HSEsol gives C10H2F4O2Te (space group P-1, triclinic) a calculated smallest direct gap of 3.657 eV. DD-RSH-CAM predicts that C13H10N4Se5 (space group C2) (remark: doubtful: the cells may differ in a second way, such as a distortion that only some of them made, so their differences needn't come from the stated change) has a calculated smallest direct gap of 1.966 eV. GW (G₀W₀@HSE06) gives Ag4C4N4Te3S (space group Pm, monoclinic) (ε_biax = +4.5% in the (001) plane) a calculated smallest direct gap of 3.309 eV and a median energy of the optical transitions of 7.165 eV. DD-r2SCANH predicts that Fr3YLu2S6 (space group C2/m, monoclinic) (at p = 4 GPa) has a calculated smallest direct gap of 3.942 eV. HSE06+D3 predicts that HfSn2Se6 (space group R-3, rhombohedral) (ε_biax = -2% in the (0001) plane) has a calculated smallest direct gap of 1.396 eV, an energy relative to the unstrained cell of 8.912 meV/atom and a mean in-plane stress, positive in tension of -2.695 GPa. GW (G₀W₀@PBEsol) gives Mg2Ti2Ir2InAl (space group P-4m2) (+0.5% biaxial strain in the (001) plane) a calculated smallest direct gap of 1.342 eV and a median energy of the optical transitions of 2.945 eV. rev-vdW-DF2 predicts that GeAs4STe6 (space group P-3m1, trigonal) has a calculated smallest direct gap of 0.383 eV. As measured, MgTa2O6 (P42/mnm) has a band gap of 4.28 eV (absorption edge in optical transmission). DD-RSH-CAM gives MgTa2O6 (space group P42/mnm) a calculated smallest direct gap of 5.487 eV. SG4 predicts that SrBi2TiO6 (space group R3, rhombohedral) has a calculated smallest direct gap of 3.018 eV. Measurements on unstrained InN (zincblende, F-43m) find a band gap of 0.61 eV (direct). HSEsol gives cubic InN (sheared by +6.75% between the [110] and [001] axes) a calculated smallest direct gap of 0.368 eV, an energy relative to the unstrained cell of 21.25 meV/atom and a shear stress of 6.520 GPa. r2SCAN+D3(BJ)-ATM predicts that C6Cl2N2S4 (space group P2_1/c, monoclinic) (at p = 2 GPa) has a calculated smallest direct gap of 0.880 eV. MVS gives Pb2CdS3 (space group I4/mmm, tetragonal) (+1.5% (110) biaxial strain, out-of-plane dimension fixed) a calculated smallest direct gap of 1.380 eV. MS1 predicts that La2Y3ScS9 (space group P3m1, trigonal) has a calculated smallest direct gap of 1.997 eV. PBE0@PBE predicts that Al2TaNbO8 (space group Pnc2, orthorhombic) (at p = 12 GPa) has a calculated smallest direct gap of 5.831 eV. r2SCAN+D3(BJ) gives S8O (space group Pca2_1, orthorhombic) (at p = 4 GPa) a calculated smallest direct gap of 2.301 eV. HSE06+D3 gives C16H8N2 (space group P-1, triclinic) (at p = 1 GPa) a calculated smallest direct gap of 2.135 eV. Experimentally, unstrained SnSe (Pnma) has a smallest direct gap of 1.3 eV. HSE06@PBE predicts that beta-SnSe (space group Cmcm) (-1% uniaxial strain along [001]) has a calculated smallest direct gap of 0.636 eV. vdW-DF-cx gives SrNb2S6 (space group P-31m, trigonal) a calculated smallest direct gap of 0.882 eV. revPBE0 gives Si3GeS8 (space group I-42m, tetragonal) a calculated smallest direct gap of 3.399 eV. r2SCAN+D3(BJ) predicts that Zr2TiSn2Se10 (space group P3m1, trigonal) (-2.4% strain along the [1-100] axis, no transverse cell relaxation) has a calculated smallest direct gap of 0.390 eV. HSEsol gives C6H16ClIN2Zn (space group C2/c, monoclinic) (at p = 3 GPa) a calculated smallest direct gap of 5.941 eV. HSE12 predicts that CaYPTe (space group R3m, rhombohedral) (constrained to the CaLaPTe lattice) has a calculated smallest direct gap of 2.685 eV. r²SCAN gives NaAlSiS4 (space group I-4) a calculated smallest direct gap of 4.476 eV. SCAN gives GeH3F (space group P2_1/c, monoclinic) a calculated smallest direct gap of 6.131 eV. DSH predicts that body-centered tetragonal NbO2 (space group I4_1/a, tetragonal) (ε_biax = +1% in the (001) plane) has a calculated smallest direct gap of 1.699 eV. HSE gives C5FeS5 (space group C2/c) (at 2 GPa) a calculated smallest direct gap of 2.623 eV and a hole mass (harmonic mean over directions) of 1.373 m_e. B3PW91 gives C2H8ClNOSi (space group P-1, triclinic) a calculated smallest direct gap of 7.101 eV. HSE gives cubic antiperovskite Na3SeH a calculated smallest direct gap of 4.017 eV. Measurements on C (diamond, Fd-3m) find a smallest direct gap of 7.0 eV (approximate, optical spectrum threshold). r2SCANh gives lonsdaleite (C) (space group P63/mmc) a calculated smallest direct gap of 5.976 eV. HSE06+D3(BJ) gives C16H30Si2 (space group P-1, triclinic) (at p = 2 GPa) a calculated smallest direct gap of 4.843 eV and a hole mass (harmonic mean over directions) of 2.552 m_e. Measurements on Li3PO4 (γ, Pnma) find a band gap of 8.0 eV (single crystal). HSE predicts that β-Li3PO4 (space group Pmn2_1, orthorhombic) has a calculated smallest direct gap of 7.959 eV. HSE06+D3 gives α-CO (space group P2_13, cubic) a calculated smallest direct gap of 8.044 eV and a median energy of the optical transitions of 12.61 eV.